TaWS2Se2 in C2/m; PBE+D3(BJ); average DOS within approximately ±0.2 eV of the Fermi level: 0.491 states/eV per atom
Cr₃GaN in Pm3̄m, #221, with the lattice vectors of Co₃GaN; WC; average DOS within approximately ±0.2 eV of the Fermi level: 0.929 states/eV per atom; maximum local spin moment: 0.000 μ_B
LuMg₃ in Pm3̄m, #221; r²SCAN; average DOS within approximately ±0.2 eV of the Fermi level: 0.698 states/eV per atom; mean Fermi velocity ⟨v_F⟩: 5.856 10⁵ m/s
Ag₂NiSn in Pmmn, #59, 10 GPa; PBE; average DOS within approximately ±0.2 eV of the Fermi level: 0.430 states/eV per atom
TaWCN in R3m, #160; PBE; average DOS within approximately ±0.2 eV of the Fermi level: 0.303 states/eV per atom; mean Fermi velocity ⟨v_F⟩: 6.925 10⁵ m/s
B2 nickel monoaluminide in Pm3̄m, #221, (110) biaxial strain, ε = +1.6%; PBE; average DOS within approximately ±0.2 eV of the Fermi level: 0.422 states/eV per atom; mean Fermi velocity ⟨v_F⟩: 7.213 10⁵ m/s; E(ε) − E(0): 5.749 meV per atom; direction-averaged in-plane stress σ_ip (positive for tension): 4.577 GPa
fcc silver, 7.5 GPa; PBE; average DOS within approximately ±0.2 eV of the Fermi level: 0.261 states/eV per atom; mean Fermi velocity ⟨v_F⟩: 14.26 10⁵ m/s; isotropically averaged Drude plasma energy: 9.257 eV; directionally averaged resistivity–mean free path product: 8.315 10⁻¹⁶ Ω m²; vs measured: Ag (Fm-3m) at ambient pressure: plasma energy = 9.01 eV (Drude fit by eye to infrared optical constants)
fcc iridium, 3 GPa; RPBE; average DOS within approximately ±0.2 eV of the Fermi level: 0.975 states/eV per atom; mean Fermi velocity ⟨v_F⟩: 7.508 10⁵ m/s; isotropically averaged Drude plasma energy: 10.37 eV; directionally averaged resistivity–mean free path product: 3.745 10⁻¹⁶ Ω m²; vs measured: Ir (Fm-3m): product of resistivity and mean free path = 3.8 10⁻¹⁶ Ω m² (film, 295 K, by Fuchs' model, Fuchs-Sondheimer fit of resistivity against thickness)